First-principles data

Formula  Space group  experimental value  Method  Remark  Result
Bi2Mo3O12  P21/c  -  LAK  it relaxed far from the starting structure  a-axis lattice constant 7.586 angstrom; unit-cell edge length b 11.948 angstrom; lattice parameter c 11.898 angstrom; beta 108.78 deg
NiYSi3  Cmmm  -  r²SCAN  -  cohesive energy 5.26 eV per atom
C15 ZrMo2  Fd-3m  -  GGA-PBE  -  net spin moment 0.00 Bohr magnetons per atom
Na2W2O7  Cmce  -  revPBE+D3  D3 may have made this false  theoretical E_gap 3.91 eV
AlB2-type ZrB2  -  bulk modulus = 215 GPa (AlB2 type)  revTPSS  -  bulk modulus B 250 GPa
hexagonal La2O3  P-3m1  bulk modulus = 102 GPa (powder, high-pressure X-ray diffraction)  vdW-DF-cx, Reuss's bound, as under hydrostatic pressure  -  bulk modulus B 116 GPa
Cd4As2I3  Pa-3  volume = 30.46 Å³/atom (diffraction)  r2SCAN0  -  average volume per atom 31.2 Å^3/atom
OsSe2  Pa-3  a = 5.93 Å (C2 (pyrite type))  HSEsol  -  a-axis lattice constant 5.898 angstrom